| crystal | space group | case | theory | remark | volume [A^3/atom] | experimental value |
|---|---|---|---|---|---|---|
| monoclinic ordered Mg$_{0.5}$Zn$_{0.5}$SnO$_{3}$ | Pm, monoclinic | 1/1 superlattice | rigid-ion Morse (force field) | doubtful: it relaxed to a cell whose proportions differ from the given one's by over 8% | 12.0 | - |
| monoclinic TiWV$_{2}$O$_{8}$ | P2, monoclinic | 2/2 superlattice | DFT (PBEsol) | - | 10.2 | - |
| rock-salt SrS | Fm-3m | - | PET-MAD-S 1.6+D3(BJ) (machine-learned potential) | - | 27.2 | volume 27.27 Å³/atom (diffraction) |
| orthorhombic In$_{3}$Ga$_{3}$P$_{2}$As$_{2}$Sb$_{2}$ | Pmn2$_{1}$, orthorhombic | 2/2 superlattice | PET-MAD-S 1.6+D3(BJ) (machine-learned potential) | - | 26.1 | - |